DFT (PBEsol) gives orthorhombic perovskite barium titanate (-1.5% (010) biaxial strain) a V/N of 12.4 A^3/atom. In experiments on unstrained BaTiO3 (Amm2), the volume is 12.87 Å³/atom (diffraction).
DFT (PBEsol) predicts that iron diantimonide (space group I4/mcm, tetragonal) (remark: not the ground state) has a density of states N(E) averaged over approximately EF ± 0.2 eV of 0.964 states/eV per atom, a spin polarization around the Fermi energy of -45.45 %, a largest single-site spin moment (m_max) of 1.836 μ_B and an E − E(Pnnm) of 211.8 meV/atom.
DFT (PBEsol) predicts that eta-AuSn₄ (space group Ccce, orthorhombic) has a density of states N(E) averaged over approximately EF ± 0.2 eV of 0.442 states/eV per atom.
MACE-MPA-0 (machine-learned potential) gives CsCuI₃ (space group P6₃/mmc, hexagonal) a lowest optical-branch frequency at the BZ center (negative for an imaginary mode) of -32.93 1/cm.